First-principles data

Se1 Te1 W1, sheet, under +1.2% of biaxial strain in its plane
functional: HSE06@PBE
remark: doubtful
ionization energy: 5.45 eV

Si2N2O [Cmc21]
functional: MACE-MPA-0 (machine-learned potential)
volume: 12.2 Å³/atom
measured: volume = 11.76 Å³/atom (diffraction)

Ge3 Si3 Sn2 [P3m1, trigonal], neutral Si_Ge (next to 4 Sn), 32-atom cell, from the pure elements
functional: MACE-MPA-0 (machine-learned potential)
formation energy: 0.20 eV

Cd1 I2 [R-3m, rhombohedral], sheet, 3 layers
functional: CHGNet 0.3.0+D3(BJ) (machine-learned potential)
cleavage energy: 0.23 J/m2

TlInS2-III, (11-20) surface, 7.7 Å film
functional: DFT (LDA)
ionization energy: 5.50 eV

CsCl-type RuSi [Pm-3m, cubic]
functional: DFT-PBE
remark: doubtful
density of states within about 0.4 eV of the Fermi level: 0.163 states/eV per atom

ZrSiO4 [I41/amd], (110) surface, 4.6 Å film
functional: DFT-PBE
remark: doubtful: it includes the strain energy of another functional's geometry
surface energy: 1.07 J/m2

Co2 Sn1 V1 [Fm-3m, cubic]
functional: DFT-PBE
remark: doubtful
density of states within about 0.4 eV of the Fermi level: 0.901 states/eV per atom
spin polarisation near the Fermi level: 50.15 %

Cd2 Se1 Te1 [P3m1, trigonal], Bi_Te, 1 in 9
functional: DFT (LDA)
remark: doubtful
net spin moment of the cell: 0.163 μB
largest spin moment on one atom: 0.025 μB

rutile (TiO2), (100) surface, 13.9 Å film
functional: DFT-HSE06
calculated smallest direct gap: 3.716 eV
measured: bulk TiO2 (rutile, P42/mnm): smallest direct gap = 3.2 eV

3R-CuGaO2, neutral Va_Ga, 28-atom cell, from the pure elements
functional: PBEsol+D3(BJ)-ATM
formation energy: 6.38 eV

Ge1 Pt2 Si1, (100) film, about 7 Å thick (on the ordered crystal's own axes)
functional: DFT-PBEsol
lattice constant a: 5.708 Å
lattice constant b: 5.983 Å
mean distance to the nearest neighbour: 2.401 Å
height between the outermost atoms: 5.833 Å